{"compound": "uranium dibismuthide", "space_group": "P4/nmm, #129", "method": "r2SCAN+rVV10", "calculated band gap in the presence of spin-orbit coupling [eV]": 0.00, "measured": "band gap 0 eV (a metal, no gap)"}
{"compound": "ScPd5Sb", "space_group": "P4/mmm, #123", "method": "HSE06", "calculated band gap in the presence of spin-orbit coupling [eV]": 0.00}
{"compound": "Pt7Ga2Sn", "space_group": "I4/mmm, #139", "method": "r2SCAN", "calculated band gap in the presence of spin-orbit coupling [eV]": 0.00}
{"compound": "Zr2Ta4C3P3", "space_group": "C2/c", "method": "r2SCAN", "calculated band gap in the presence of spin-orbit coupling [eV]": 0.00}
{"compound": "ScIrGe", "space_group": "Pnma, #62", "method": "r2SCAN", "calculated band gap in the presence of spin-orbit coupling [eV]": 0.00}
{"compound": "Rb4SrPu3O12", "space_group": "Im-3m, #229", "method": "r2SCAN+U", "calculated band gap in the presence of spin-orbit coupling [eV]": 0.99}
{"compound": "InSnPo", "space_group": "R-3m, #166", "method": "HSE06", "calculated band gap in the presence of spin-orbit coupling [eV]": 0.13}
{"compound": "CaIr2Al2", "space_group": "P4/mbm, #127", "method": "r2SCAN", "calculated band gap in the presence of spin-orbit coupling [eV]": 0.00}
{"compound": "Cs2Pt3PaO12", "space_group": "R-3m", "method": "r2SCAN", "calculated band gap in the presence of spin-orbit coupling [eV]": 0.00}
{"compound": "SrIrZnGa", "space_group": "R3m, #160", "method": "r2SCAN", "calculated band gap in the presence of spin-orbit coupling [eV]": 0.00}
{"compound": "Pt4InP", "space_group": "P4/mmm, #123", "method": "HSE06", "calculated band gap in the presence of spin-orbit coupling [eV]": 0.00}
{"compound": "BaPt", "space_group": "P63/mmc, #194", "method": "r2SCAN", "calculated band gap in the presence of spin-orbit coupling [eV]": 0.00}
{"compound": "Y4PtAu3", "space_group": "Pmm2, #25", "method": "r2SCAN", "calculated band gap in the presence of spin-orbit coupling [eV]": 0.00}
{"compound": "Ba3Mg4Sn4", "space_group": "Immm, #71", "method": "r2SCAN", "calculated band gap in the presence of spin-orbit coupling [eV]": 0.00}
{"compound": "BaSr2Au4", "space_group": "I-42d, #122", "method": "r2SCAN", "calculated band gap in the presence of spin-orbit coupling [eV]": 0.00}
{"compound": "Sr3AlSn3", "space_group": "C2/m, #12", "method": "r2SCAN", "calculated band gap in the presence of spin-orbit coupling [eV]": 0.00}
{"compound": "Na4Y3ScO8", "space_group": "R-3m, #166", "method": "HSE06", "calculated band gap in the presence of spin-orbit coupling [eV]": 5.85}
{"compound": "Au3SbTe", "space_group": "R3m, #160", "method": "HSE06", "calculated band gap in the presence of spin-orbit coupling [eV]": 0.00}
{"compound": "CsRbReS4", "space_group": "P21/m", "method": "r2SCAN+rVV10", "calculated band gap in the presence of spin-orbit coupling [eV]": 0.00}
{"compound": "Sr2MgAu2", "space_group": "Immm", "method": "r2SCAN", "calculated band gap in the presence of spin-orbit coupling [eV]": 0.00}
{"compound": "Cs4La3PaSe8", "space_group": "R-3m, #166", "method": "r2SCAN+rVV10", "calculated band gap in the presence of spin-orbit coupling [eV]": 0.00}
{"compound": "YPt5As", "space_group": "P4/mmm, #123", "method": "HSE06", "calculated band gap in the presence of spin-orbit coupling [eV]": 0.00}
{"compound": "La4TaN5", "space_group": "I4, #79", "method": "HSE06", "calculated band gap in the presence of spin-orbit coupling [eV]": 0.00}
{"compound": "Sr4AuN2", "space_group": "Cmcm, #63", "method": "r2SCAN+rVV10", "calculated band gap in the presence of spin-orbit coupling [eV]": 0.00}
{"compound": "Ba6RhTe2I3", "space_group": "C2/m", "method": "r2SCAN+rVV10", "calculated band gap in the presence of spin-orbit coupling [eV]": 0.00}
{"compound": "Ca2Ir5InB2", "space_group": "P4/mbm", "method": "r2SCAN", "calculated band gap in the presence of spin-orbit coupling [eV]": 0.00}
{"compound": "Sc3Te2Se", "space_group": "C2/m, #12", "method": "HSE06", "calculated band gap in the presence of spin-orbit coupling [eV]": 0.00}
{"compound": "Ba2NiSb2", "space_group": "C2/m, #12", "method": "r2SCAN+rVV10", "calculated band gap in the presence of spin-orbit coupling [eV]": 0.00}
{"compound": "TaNiCuAl", "space_group": "F-43m", "method": "r2SCAN", "calculated band gap in the presence of spin-orbit coupling [eV]": 0.00}
{"compound": "W2Mo", "space_group": "C2/m, #12", "method": "r2SCAN", "calculated band gap in the presence of spin-orbit coupling [eV]": 0.00}
{"compound": "Ta4AlB10", "space_group": "P6/mmm", "method": "r2SCAN", "calculated band gap in the presence of spin-orbit coupling [eV]": 0.00}
{"compound": "Ti2WAl", "space_group": "Fm-3m, #225", "method": "r2SCAN", "calculated band gap in the presence of spin-orbit coupling [eV]": 0.00}